First-principles data

Calculations on cubic intermetallic RuNiCoGa in F-43m with MACE-MPA-0 (machine-learned potential) yield a minimum optical phonon frequency ω_min at the Γ point (imaginary modes negative) of 140.6 cm⁻¹.
With Stillinger-Weber (force field), we obtain for Cd5S4Te in I-4 an elastic constant C44 of 40.24 GPa, a Poisson's ratio from the Hill-averaged bulk and shear moduli of 0.242, a longitudinal wave speed c_L in a polycrystal of 4.506 km/s, a polycrystalline transverse sound velocity of 2.628 km/s and a Debye temperature from elastic constants of 291.2 K.
With r²SCAN, we obtain for PbSrTi2O6 in P4/mmm (at 4 GPa) (remark: doubtful) a hole effective mass (harmonic mean over directions) of 1.383 m₀.
Calculations on tetragonal copper gallium aluminum telluride CuGa4AlTe8 in P-42m (+3% [001] uniaxial strain) with Hartree-Fock yield a median energy of optical transitions of 10.20 eV.
With vdW-DF3-opt2, we obtain for rhombohedral intermetallic RuCuZn2 in R-3m (remark: doubtful: it includes the strain energy of another functional's geometry) an energy relative to the P4/mmm phase of 115.3 meV per atom.
Calculations on tetragonal strontium copper arsenide SrCuAs in I41md with PET-OMat-S (machine-learned potential) yield a minimum optical phonon frequency ω_min at the Γ point (imaginary modes negative) of 86.19 cm⁻¹.
With r²SCAN, we obtain for tetragonal intermetallic TiTa2Mo5 in I4/mmm (-0.8% [110] uniaxial strain) a mean atomic volume of 16.2 A^3/atom.
With r²SCAN, we obtain for tetragonal intermetallic Mo4CrMn3 in P4/mmm (remark: doubtful) a mean density of states in a window of roughly ±0.2 eV centred on E_F of 0.907 states/eV per atom, a spin polarization near the Fermi level of 40.24 % and a maximum local spin moment of 2.821 μB.
With r²SCAN+rVV10, we obtain for C5N4 in R3c (+3% biaxial strain in the (11-20) plane) a mean atomic volume of 14.2 A^3/atom.
With WC, we obtain for trigonal In2AlAs2Sb in P-3m1 (-1.5% isotropic strain within the (0001) plane) a mean density of states in a window of roughly ±0.2 eV centred on E_F of 0.463 states/eV per atom.
Calculations on inverse Heusler Mn2CoAl (shear strain of +1.8% between the [110] and [001] directions) with HSE06 (remark: doubtful) yield a maximum local spin moment of 3.727 μB.
With PBEsol+DMFT, we obtain for PtNi3S6 in R32 a highest long-lived on-site d-electron moment in the paramagnetic (PM) phase of 0.298 μB, a largest instantaneous d-shell magnetic moment of 1.133 μB and a quasiparticle mass renormalisation of 1.349.
With r²SCAN, we obtain for tetragonal intermetallic Au2Ag2Ga in P4/mbm (-3% [110] uniaxial strain) a mean density of states in a window of roughly ±0.2 eV centred on E_F of 0.300 states/eV per atom.
Calculations on monoclinic Cs2TiF2I4 in C2/m with LDA yield a theoretical direct gap E_g,dir of 0.659 eV.
Calculations on tetragonal intermetallic Hf5W4 in I4/mmm with GGA-PBEsol yield a mean atomic volume of 18.5 A^3/atom.
Calculations on tetragonal strontium hafnium titanium selenide Sr2HfTiSe6 in P4mm with SevenNet-0 (machine-learned potential) yield a ΔE_f of -1.41 eV/atom.
Calculations on hexagonal intermetallic ScTaZn4 in P63mc with r²SCAN-L yield a mean density of states in a window of roughly ±0.4 eV centred on E_F of 0.974 states/eV per atom.
Calculations on InPF6 in R-3 with AM05 yield an effective mass of electrons of 0.77 m₀.
With GGA-PBEsol, we obtain for monoclinic intermetallic SrCaSn4 in P2/m (lattice fixed to that of BaSrSn4) a theoretical band gap E_g of 0.00 eV.
Calculations on Ga4SbAs3 in Cm (-1.5% uniaxial strain along [001]) with GFN1-xTB (tight binding) yield a mean atomic volume of 25.1 A^3/atom.
With r²SCAN+D3(BJ), we obtain for 2H-TaSe2 (+2.4% [1-100] uniaxial strain) a c of 12.95 Å, a crystal density of 8.311 g cm⁻³, an average nearest-neighbor distance ⟨d_NN⟩ of 2.591 Å, a shortest Se–neighbor distance in the first coordination shell of 2.591 Å, a longest Se–X distance (X = first-shell neighbor) of 2.614 Å and a mean ε_trans of -0.482 %. As measured, unstrained TaSe2 (2H, P63/mmc) has a = 3.434, c = 12.692 Å and a density of 8.66 g/cm³.
With GGA-PBEsol, we obtain for monoclinic hafnium tantalum selenide HfTa2Se4 in C2/m a ΔE_f of -0.90 eV/atom.
Calculations on tetragonal cesium potassium manganese selenide CsK2MnSe4 in I-42m with PBEsol+DMFT yield a highest long-lived on-site d-electron moment in the paramagnetic (PM) phase of 2.429 μB and a largest instantaneous d-shell magnetic moment of 2.867 μB.
Calculations on tetragonal Ag3PS4 in I-42m (under biaxial strain of -3% in the (001) plane, other dimensions fixed) with r²SCAN yield a strain energy E_s of 17.18 meV per atom and a mean in-plane normal stress in the tension-positive convention of -4.474 GPa.
Calculations on orthorhombic ruthenium cobalt nickel silicide Ru2CoNiSi4 in Cmmm with TPSS (remark: doubtful: the average over energy may be far from the value at the Fermi level itself, and can even change the other way) yield a mean density of states in a window of roughly ±0.2 eV centred on E_F of 0.603 states/eV per atom.
Calculations on orthorhombic intermetallic Au2Ag6Bi in Immm (under 6 GPa) with r²SCAN-L (remark: doubtful: the k-mesh, or the interpolation on it, may be too coarse) yield a mean density of states in a window of roughly ±0.2 eV centred on E_F of 0.242 states/eV per atom.
Calculations on MnSTe in P-6m2 with LDA (remark: not the ground state) yield a theoretical band gap E_g of 0.00 eV.
Calculations on rhombohedral cesium rubidium silver arsenide CsRb2Ag3As2 in R-3m (under biaxial strain of -4.5% in the (0001) plane, other dimensions fixed) with GGA-PBEsol yield an effective mass of electrons of 0.19 m₀.
With rev-vdW-DF2, we obtain for InSb2Se4 in C2/m (C2/m order with 47% unlike pairs) a mean atomic volume of 26.8 A^3/atom.
Calculations on hexagonal BaAlBO3F2 in P63/m (under 8 GPa) with r²SCAN yield a mean atomic volume of 11.1 A^3/atom. Experimentally, BaAlBO3F2 (P63/m) at ambient pressure has a volume of 12.12 Å³/atom (diffraction).
Calculations on InAlAs2 in P3m1 (-1% biaxial strain in the (11-20) plane) with GW (G0W0 from r²SCAN) yield a theoretical direct gap E_g,dir of 1.616 eV.
Calculations on tetragonal calcium nickel silver antimonide Ca2Ni4AgSb3 in P-4m2 with PET-OMat-S (machine-learned potential) (remark: without LO-TO splitting) yield a highest optical phonon frequency at Γ of 238 cm⁻¹.